First-principles data

Q: What does HSE06+D3 give for Sb2SiSe5 [P-1]?
A: The calculated smallest direct gap is 1.73 eV and the mass per unit volume is 5.45 g/cm³.

Task: estimate the HSE06 result for MnTcO3 [Pnma].
Answer: calculated smallest direct gap 2.03 eV

Q: What does r2SCAN+U give for Gd2Ni2O5 [P2_1/c]?
A: The calculated smallest direct gap is 1.80 eV.

Task: estimate the r2SCAN+U result for CaFeRuO4 [Pnma].
Answer: calculated smallest direct gap 0.17 eV

Task: estimate the r²SCAN result for Ba3ZrO5 [P-4n2].
Answer: calculated smallest direct gap 3.93 eV

Q: What does r2SCAN+U give for Cd3Fe9O16 [Pm]?
A: The calculated smallest direct gap is 0.69 eV.

Task: estimate the r2SCAN+U result for NiSc2O5 [Pbcn].
Answer: calculated smallest direct gap 1.47 eV

Q: What does HSE06 give for ZrTiO4 [P21/c]?
A: The calculated smallest direct gap is 4.32 eV and the calculated band-gap energy (incl. SOC) is 4.32 eV.
In the lab, ZrTiO4 (alloy, Pbcn) shows a band gap of 3.65 eV (diffuse reflectance at room temperature).

Q: What does r2SCAN+rVV10 give for Cu3WSe5 [C2]?
A: The calculated smallest direct gap is 0.76 eV.

Task: estimate the HSE06 result for Fr2KSb [P4/nmm].
Answer: calculated smallest direct gap 1.05 eV

Task: estimate the r²SCAN result for YNbO3 [Pca2_1].
Answer: calculated smallest direct gap 1.68 eV

Task: estimate the r2SCAN+U result for Cu3FeSc3RhO9 [P3m1].
Answer: calculated smallest direct gap 1.03 eV

Task: estimate the HSE06 result for Mn2TaO6 [P4_2nm].
Answer: calculated smallest direct gap 1.78 eV

Task: estimate the r2SCAN+rVV10 result for ZrO(CO3) [Pnma].
Answer: calculated smallest direct gap 4.16 eV

Task: estimate the HSE06 result for LiZn2ScS4 [P-3m1].
Answer: calculated smallest direct gap 3.50 eV

Q: What does r2SCAN+rVV10 give for YCF7 [P2_1]?
A: The calculated smallest direct gap is 8.15 eV.

Task: estimate the r2SCAN+U+rVV10 result for LaVF7 [Pmmn].
Answer: calculated smallest direct gap 1.52 eV

Q: What does r2SCAN+rVV10 give for AgZn2InS4 [P-3m1]?
A: The calculated smallest direct gap is 0.61 eV.

Q: What does r2SCAN+rVV10 give for LaMg2AsS5 [Cc]?
A: The calculated smallest direct gap is 2.17 eV.

Q: What does r²SCAN give for Mg2Ga2O5 [P2/m]?
A: The calculated smallest direct gap is 3.89 eV.

Q: What does r2SCAN+rVV10 give for Sc2SnSe5 [C2/c]?
A: The calculated smallest direct gap is 0.55 eV.

Task: estimate the HSE06 result for Si2O3F2 [P6mm].
Answer: calculated smallest direct gap 7.54 eV

Task: estimate the r2SCAN+U result for Rb3Cu2O5 [Cmcm].
Answer: calculated smallest direct gap 1.22 eV

Q: What does r2SCAN+rVV10 give for Ge2TaSe4 [Pbam]?
A: The calculated smallest direct gap is 0.27 eV.

Task: estimate the HSE06 result for Mn6O6TeF6 [R-3].
Answer: calculated smallest direct gap 3.44 eV

Task: estimate the HSE06 result for lithium perrhenate [F-43m].
Answer: calculated smallest direct gap 6.03 eV

Task: estimate the r2SCAN+rVV10 result for Te2S [C2].
Answer: calculated smallest direct gap 0.96 eV

Task: estimate the HSE06 result for GaRuO4 [I4_1md].
Answer: calculated smallest direct gap 1.50 eV and mass per unit volume 6.34 g/cm³

Task: estimate the r²SCAN result for Zn3PtO5 [Pbam].
Answer: calculated smallest direct gap 1.83 eV

Q: What does HSE06 give for Cu3BeO4 [P4_2/mmc]?
A: The calculated smallest direct gap is 2.62 eV, the mass per unit volume is 5.61 g/cm³ and the energy relative to competing phases is 21 meV per atom.

Q: What does HSE06 give for Ba3Mn3O7 [Cc]?
A: The calculated smallest direct gap is 2.71 eV, the mass per unit volume is 5.66 g/cm³ and the energy relative to competing phases is 42 meV per atom.

Q: What does r²SCAN give for iron mononitride [F-43m]?
A: The calculated smallest direct gap is 0.84 eV.